{"compound": "Li2GeO3", "space_group": "Cmc2_1", "method": "vdW-DF3-opt2", "rigidity modulus μ of the isotropic aggregate [GPa]": 42.5, "effective isotropic Young modulus Y [GPa]": 107, "aggregate Poisson's ratio": 0.258, "elastic modulus C11 [GPa]": 130, "elastic modulus C12 [GPa]": 46.9, "elastic modulus C13 [GPa]": 47.5}
{"compound": "CaSnSiO5", "space_group": "C2/c", "method": "vdW-DF2", "computed electronic band gap [eV]": 2.90}
{"compound": "C40 CrSi2", "method": "AM05", "atomic volume [Å³/atom]": 11.5, "lab value": "volume 12.02 Å³/atom (diffraction)"}
{"compound": "rock-salt CaO", "method": "PET-OMAD, harmonic, on a structure that the potential relaxed and DFT didn't", "ωTO(Γ) [cm^-1]": 270, "lab value": "zone-centre TO phonon 295 cm⁻¹"}